2H-WSe2 (space group P6_3/mmc), temperature: 300, carriers: holes, doping: 19; AMSET in r²SCAN with spin-orbit coupling; S (AMSET, p = 10¹⁹ cm⁻³, T = 300 K) 321 μV/K
CrSrTeO6 (space group C2); r²SCAN+U; K0 105 GPa
SrBaO2 (space group I4_1/amd); HSE; theoretical Eg (direct) 3.80 eV
froodite (Bi2Pd), (100)-oriented surface; r²SCAN; work function Φ 4.07 eV
Al2Ta3N (space group P4_132), point defect Be_i; r²SCAN (remark: with one N atom pushed out of its site, with the framework broken); binding energy for single-Be insertion -3.06 eV
In8Ag (space group I4/mmm); GGA-PBEsol; net magnetic moment μ 0.00 μB per atom
In2Ni2La(310) surface (space group C2/m); r²SCAN (remark: on (310), with the saddle 0.27 eV below the gas); kinetic barrier to dissociative adsorption of H2O gas with the r2SCAN meta-GGA 0.00 eV
ScHf2N3 (space group P63/mmc); r²SCAN; volumetric mass density 10.55 g/cc; E_compound − E_competing phases 119 meV/atom; cohesive energy per atom 7.15 eV per atom; total density of states (TDOS) at EF 0.23 per eV per atom
AlZr3C(010) surface (space group Cmcm); BEEF-vdW, on RPBE's structures; BEEF-vdW adsorption energy of CO -3.14 eV
GdK3I3Cl3 (space group R3); an estimate of Ce³⁺'s light (r²SCAN+U ΔSCF and a learned potential's force constants); estimated Stokes shift for trivalent cerium 0.11 eV; est. emission FWHM per band (Ce³⁺ doublet, 300 K) 126 meV
Hf7ReP16O56 (space group P1); r²SCAN; volume 14.5 A^3/atom
Pd40CrMg8Sb7 (space group I4/mmm); r²SCAN; formation energy per atom -0.46 eV per atom
Nb2ZrZnO8 (space group C2/c); r²SCAN+rVV10; volumetric mass density 5.88 g/cc; E_compound − E_competing phases 2 meV/atom; cohesive energy per atom 6.64 eV per atom
CdGaAl3Sb4Se (space group R3m); HSE; theoretical band-gap energy 1.32 eV
Cr2B3 (space group Cmcm); GGA-PBEsol; net magnetic moment μ 0.00 μB per atom
Ga16FeBi7S32 (space group I4); r²SCAN; formation energy per atom -0.69 eV per atom